crystal & symmetry & system & theory & result & experimental value \\
\hline
BeCdPb₂P₄ & I4̄, no. 82 & - & r²SCAN & density ρ 5.753 g/cm^3; mean nearest-neighbour distance 2.353 Å; a 5.723 Å; lattice parameter c 11.63 Å; average Pb-site bond length (4 nearest neighbors) 2.628 Å & - \\
MgZnHg₄S₅Se & Cm, no. 8 & - & r²SCAN & density ρ 6.320 g/cm^3; mean nearest-neighbour distance 2.469 Å; a 18.00 Å; unit cell dimension b 4.110 Å; lattice parameter c 8.266 Å; β angle of the conventional unit cell 103.5 deg & - \\
In2Ga3Sb5 & I-4m2 & - & r²SCAN & density ρ 5.554 g/cm^3; mean nearest-neighbour distance 2.705 Å; a 4.454 Å; lattice parameter c 31.57 Å; average Sb-site bond length (4 nearest neighbors) 2.731 Å & - \\
NiGe & Pmmn, no. 59 & - & PBEsol & density ρ 8.537 g/cm^3; mean nearest-neighbour distance 2.353 Å; a 3.210 Å; unit cell dimension b 3.308 Å; lattice parameter c 4.811 Å; average Ge-site bond length (6 nearest neighbors) 2.440 Å & - \\
Ba₂H₃Cl & P3̄m1, no. 164 & - & r²SCAN & density ρ 4.204 g/cm^3; mean nearest-neighbour distance 2.742 Å; a 4.426 Å; lattice parameter c 7.290 Å; average Cl-site bond length (20 nearest neighbors) 3.761 Å & - \\
SrMgGe & Pnma, no. 62 & - & r²SCAN & density ρ 3.974 g/cm^3; mean nearest-neighbour distance 2.951 Å; a 7.837 Å; unit cell dimension b 4.612 Å; lattice parameter c 8.534 Å; average Ge-site bond length (9 nearest neighbors) 3.112 Å & a = 7.8, b = 4.56, c = 8.55 Å (on the paper's own axes) \\
CsInW₂O₈ & P3̄m1, no. 164 & - & r²SCAN & density ρ 5.043 g/cm^3; mean nearest-neighbour distance 1.922 Å; a 5.900 Å; lattice parameter c 8.121 Å; average Cs-site bond length (20 nearest neighbors) 3.641 Å & - \\
Zr₂TiTe₆ & P3̄m1, no. 164 & - & r²SCAN+D3(BJ) & density ρ 6.251 g/cm^3; mean nearest-neighbour distance 2.856 Å; a 3.918 Å; lattice parameter c 19.90 Å; average Zr-site bond length (6 nearest neighbors) 2.889 Å & - \\
B3 BeTe & - & (110) biaxial strain, ε = +1.2% & r²SCAN & density ρ 4.905 g/cm^3; mean nearest-neighbour distance 2.459 Å; shortest center-to-vertex distance in the Te coordination polyhedron 2.459 Å; longest Te–X distance (X = first-shell neighbor) 2.476 Å; perpendicular strain ε⊥ along the (110) normal -0.528 % & unstrained BeTe (zincblende, F-43m): density = 5.09 g/cm³ (calculated (X-ray) density) \\
Ga₂Al₃PAs₄ & R3m, no. 160 & - & r²SCAN & density ρ 4.096 g/cm^3; mean nearest-neighbour distance 2.429 Å; a 3.983 Å; lattice parameter c 48.78 Å; average As-site bond length (4 nearest neighbors) 2.448 Å & - \\
Sn₂CSi & R3m, no. 160 & - & r²SCAN & density ρ 5.899 g/cm^3; mean nearest-neighbour distance 2.484 Å; a 3.244 Å; lattice parameter c 51.44 Å; average C-site bond length (4 nearest neighbors) 2.120 Å & - \\
LiScTe₂ & R3̄m, no. 166 & - & r²SCAN & density ρ 4.860 g/cm^3; mean nearest-neighbour distance 2.955 Å; a 4.165 Å; lattice parameter c 20.95 Å; average Sc-site bond length (6 nearest neighbors) 2.938 Å & - \\
Nb₃VO₁₀ & P1, no. 1 & - & PBEsol & density ρ 2.707 g/cm^3; mean nearest-neighbour distance 1.751 Å; a 5.588 Å; unit cell dimension b 5.590 Å; lattice parameter c 9.615 Å; mean nearest-neighbour (NN) separation for vanadium 1.703 Å & - \\
MgBe₂P₂ & P3̄m1, no. 164 & - & HSE06 & density ρ 2.450 g/cm^3; mean nearest-neighbour distance 2.292 Å; a 3.631 Å; lattice parameter c 6.191 Å; average P-site bond length (4 nearest neighbors) 2.204 Å & a = 3.65, c = 6.222 Å (Guinier X-ray powder diffraction) \\
MgAl₂HfO₆ & R3, no. 146 & - & PBEsol & density ρ 6.025 g/cm^3; mean nearest-neighbour distance 1.908 Å; a 5.040 Å; lattice parameter c 13.26 Å; average Al-site bond length (6 nearest neighbors) 1.930 Å & - \\
Sc2CuZn3 & R-3m & - & r²SCAN & density ρ 6.027 g/cm^3; mean nearest-neighbour distance 2.718 Å; a 5.148 Å; lattice parameter c 12.59 Å; average Cu-site bond length (6 nearest neighbors) 2.571 Å & - \\
NaLi5O6 & Cm & - & r²SCAN & density ρ 2.267 g/cm^3; mean nearest-neighbour distance 1.741 Å; a 5.655 Å; unit cell dimension b 11.01 Å; lattice parameter c 3.946 Å; β angle of the conventional unit cell 113.5 deg & - \\
Nb₄CoIr₃ & I4/mmm, no. 139 & - & r²SCAN & density ρ 13.54 g/cm^3; mean nearest-neighbour distance 2.773 Å; a 5.682 Å; lattice parameter c 7.649 Å; mean separation ⟨d⟩ between iridium and its 12 closest neighbors 2.796 Å; mean separation ⟨d⟩ between cobalt and its 12 closest neighbors 2.796 Å & - \\
Lu₆WO₁₂ & R3̄, no. 148 & - & r²SCAN & density ρ 9.758 g/cm^3; mean nearest-neighbour distance 2.064 Å; a 9.600 Å; lattice parameter c 9.119 Å; mean separation ⟨d⟩ between lutetium and its 7 closest neighbors 2.303 Å & a = 9.618, c = 9.145 Å (powder) \\
Sc₂Cd & P6₃/mmc, no. 194 & - & r²SCAN & density ρ 4.923 g/cm^3; mean nearest-neighbour distance 2.977 Å; a 4.961 Å; lattice parameter c 6.402 Å; average Cd-site bond length (11 nearest neighbors) 3.153 Å & - \\
BaYZnAg₃ & Cc, no. 9 & - & r²SCAN & density ρ 6.777 g/cm^3; mean nearest-neighbour distance 2.829 Å; a 9.209 Å; unit cell dimension b 8.419 Å; lattice parameter c 8.885 Å; β angle of the conventional unit cell 118.9 deg & - \\
Mg3ZnGe4O12 & C2 & - & r²SCAN & density ρ 4.721 g/cm^3; mean nearest-neighbour distance 1.800 Å; a 9.623 Å; unit cell dimension b 8.944 Å; lattice parameter c 5.165 Å; β angle of the conventional unit cell 100.7 deg & - \\
Pb₃Ga₂O₆ & I4/mmm, no. 139 & - & HSE06 & density ρ 9.190 g/cm^3; mean nearest-neighbour distance 2.097 Å; a 3.855 Å; lattice parameter c 20.84 Å; mean distance between the Pb site and its first-shell neighbors 2.710 Å & - \\
Hf2TaV3N6 & R32 & - & r²SCAN & density ρ 10.81 g/cm^3; mean nearest-neighbour distance 2.119 Å; a 5.068 Å; lattice parameter c 16.06 Å; average V-site bond length (6 nearest neighbors) 2.099 Å & - \\
NaGaI₄ & I4̄, no. 82 & - & r²SCAN & density ρ 3.548 g/cm^3; mean nearest-neighbour distance 2.661 Å; a 7.246 Å; lattice parameter c 10.70 Å; average Na-site bond length (4 nearest neighbors) 3.115 Å & - \\
CdPb₂HgSTe₃ & Pm, no. 6 & - & HSE06 & density ρ 6.329 g/cm^3; mean nearest-neighbour distance 2.764 Å; a 6.943 Å; unit cell dimension b 4.586 Å; lattice parameter c 9.412 Å; β angle of the conventional unit cell 90.77 deg & - \\
HfZr₂Se₆ & R3̄, no. 148 & - & r²SCAN+D3(BJ) & density ρ 6.059 g/cm^3; mean nearest-neighbour distance 2.672 Å; a 6.536 Å; lattice parameter c 18.55 Å; mean separation ⟨d⟩ between zirconium and its 6 closest neighbors 2.689 Å & - \\
CuCNSe & P6₃mc, no. 186 & - & r²SCAN & density ρ 3.580 g/cm^3; mean nearest-neighbour distance 1.508 Å; a 4.016 Å; lattice parameter c 11.19 Å; mean distance between the Se site and its first-shell neighbors 1.823 Å & - \\
MgAg₂PbS₄ & P4̄2m, no. 111 & - & r²SCAN & density ρ 4.864 g/cm^3; mean nearest-neighbour distance 2.489 Å; a 5.744 Å; lattice parameter c 5.953 Å; average Pb-site bond length (4 nearest neighbors) 2.548 Å & - \\
RhCu₂ & C2/m, no. 12 & - & PBEsol & density ρ 10.43 g/cm^3; mean nearest-neighbour distance 2.556 Å; a 8.110 Å; unit cell dimension b 3.679 Å; lattice parameter c 5.147 Å; β angle of the conventional unit cell 107.6 deg & - \\
NiAu & P4/nmm & at 8 GPa & r²SCAN & density ρ 15.74 g/cm^3; mean nearest-neighbour distance 2.490 Å; shortest center-to-vertex distance in the Ni coordination polyhedron 2.358 Å; ΔV/V -4.327 % & - \\
Cs₂CaGeCl₆ & Fm3̄m, no. 225 & - & HSE06 & density ρ 3.133 g/cm^3; mean nearest-neighbour distance 2.900 Å; a 10.78 Å; average Ca-site bond length (6 nearest neighbors) 2.726 Å & - \\